Computed values

## Mg2Zn, film with its surfaces parallel to the (001) planes, approximately 10 Å in thickness, {0001}-oriented with respect to the parent hexagonal axes
DFT (PBEsol) results
computed band gap: 0.0 eV

## Pb2SSe (space group P4/mmm)
WC results
computed band gap: 0.2 eV
expt.: PbS0.5Se0.5 (alloy, Fm-3m): band gap = 0.33 eV (300 K)

## CGeSi2 (space group P3m1, no. 156), neutral copper at an interstitial site, 32-site supercell
DFT (PBE) results
N(E) within ~0.4 eV of EF: 0.165 states/eV per atom

## rubidium tetrachloropalladate (space group P4/mmm, no. 123)
DFT (PBEsol) results
cell volume per atom: 32 Å3/atom

## tantalum tetratelluride, film with its surfaces parallel to the (110) planes, thickness of about 9 Å, with substitution of the outermost Te by S
DFT (PBEsol) results
computed band gap: 0.0 eV

## CoNi2Si6 (space group Immm, no. 71), germanium-for-silicon substitution (next to 2 Co and 2 Ni), x_Ge = 16.7%
PW91 results
N(E) within ~0.4 eV of EF: 0.224 states/eV per atom

## RuSeTe(100) surface (space group Pmn21, no. 31), 9.9 Å thick layer
rSCAN results
ionization potential: 5.1 eV

## Mn6NdSi6 (space group P6/mmm, no. 191)
DFT (PBE) results
remark: doubtful
N(E) within ~0.4 eV of EF: 1.244 states/eV per atom
spin polarization near the Fermi level: -36.95 %
maximum site-projected spin moment: 2.956 Bohr magnetons

## CdHg2STe2 (space group P3m1, no. 156)
DFT (PBE) results
remark: without LO-TO splitting
highest optical phonon frequency at Γ: 224 cm^-1

## In (space group Im-3m), (110) surface, 21.5 Å film
DFT (PBEsol) results
remark: doubtful: it includes the strain energy of another functional's geometry
surface energy per unit area: 0.4 J m⁻²
expt.: In (I4/mmm): mean surface energy = 0.63 J/m² (generally measured just below the melting point)

## ordered Sn0.25Si0.75C (space group P-43m, no. 215)
MACE-MPA-0 (machine-learned potential) results
GH: 116.1 GPa
VRH Young's modulus: 285.4 GPa
highest Γ-point phonon frequency of the simulation cell: 789.9 cm^-1
mixing enthalpy with respect to F-43m SiC and F-43m SnC: 85.71 meV per atom
Hill-averaged Poisson ratio: 0.229
theoretical Vickers hardness (Hv, empirical model): 17.54 GPa

## 1T-TaS2 (space group P-3m1), sheet, 1 layer
rVV10 results
N(E) within ~0.2 eV of EF: 0.558 states/eV per atom

## ordered Sn0.125Si0.375Ge0.5 (space group Amm2, no. 38), neutral germanium vacancy (next to 4 Si), referenced to the elemental phases, 32 atoms per supercell, biaxial ε∥ = -2% in (001)
vdW-DF-C09 results
remark: doubtful: it includes the strain energy of another functional's geometry
defect formation energy: 3.1 eV

## Mo6SbS8 (space group R-3), neutral S vacancy (next to 4 Mo), 30-atom cell
DFT (PBEsol) results
N(E) within ~0.4 eV of EF: 0.460 states/eV per atom

## B8CrMn(100) surface (space group C2/m, no. 12), 8.1 Å thick layer
DFT (PBEsol) results
vacuum work function: 5.6 eV

## ordered ZnSn0.5Si0.5N2 (space group I-4, no. 82)
HSE06@PBE results
computed band gap: 2.6 eV

## ordered WSe1.5S0.5 (space group Cm, no. 8), free-standing 2D crystal, 1-layer
PBE+D3(BJ) results
computed Eg^dir: 1.672 eV

## YInGa4Al2N8 (space group Cm)
MACE-MPA-0+D3(BJ) (machine-learned potential) results
enthalpy of formation: -0.8 eV/atom

## cerium trialuminide, film with its surfaces parallel to the (111) planes, thickness ≈ 10 Å
DFT (PBEsol) results
vacuum work function: 3.5 eV

## Sc2CSe (space group R3m), (11-20) surface, 9.5 Å film
DFT (PBE) results
conduction band minimum below the vacuum level: 3.0 eV

## ordered Ga0.2Al0.8P0.8As0.2(010) surface (space group Cm, no. 8), 5.9 Å thick layer
DFT-LDA results
ionization potential: 5.7 eV

## L12 MnPt3 (space group Pm-3m, no. 221)
WC results
magnetic moment: 1.1 μB per atom
expt.: saturation moment per atom = 1.01 μB (Cu3Au type, 0 K, ordered state)

## tantala(010) surface (space group Cmmm, no. 65), 13.0 Å thick layer
vdW-DF results
remark: doubtful: it includes the strain energy of another functional's geometry
surface energy per unit area: 0.6 J m⁻²

## CuPt-ordered Ga0.5Al0.5As(11-20) surface, 18.0 Å thick layer
r2SCAN meta-GGA results
conduction band minimum below the vacuum level: 4.2 eV

## PtSeTe (space group P3m1), Bi substituting for Te, 1 in 9
DFT (PBEsol) results
substitutional energy: 0.0 eV

## GeHfO6Zn2 (space group R3, no. 146)
r2SCAN meta-GGA results
remark: doubtful: it includes the strain energy of another functional's geometry
mixing enthalpy with respect to R3c ZnHfO3 and R3c ZnGeO3: -5.500 meV per atom

## antimony(III) telluride, free-standing 2D crystal
DFT (PBEsol) results
ionization potential: 4.8 eV

## AsBiGaIn(11-20) surface (space group R3m, no. 160), 6.7 Å thick layer
DFT (PBEsol) results
ionization potential: 4.4 eV

## B1 lead selenide
DFT (PBE) results
a: 6.209 Å
expt.: a = 6.12 Å (rock-salt, 300 K)

## MnP-type palladium monogermanide(001) surface (space group Pnma, no. 62), 12.7 Å thick layer
r2SCAN meta-GGA results
remark: doubtful: it includes the strain energy of another functional's geometry
surface energy per unit area: 1.3 J m⁻²

## ordered Ge1.5Si1.5N4 (space group Cc, no. 9), carbon-for-nitrogen substitution (site 5 of 8), 1 in every 16 substituted
DFT-LDA results
remark: doubtful: it includes the strain energy of another functional's geometry
substitutional energy: 3.8 eV

## ScAlO3 (space group R3c), (11-20) surface, 5.1 Å film
DFT (PBE) results
surface energy per unit area: 1.3 J m⁻²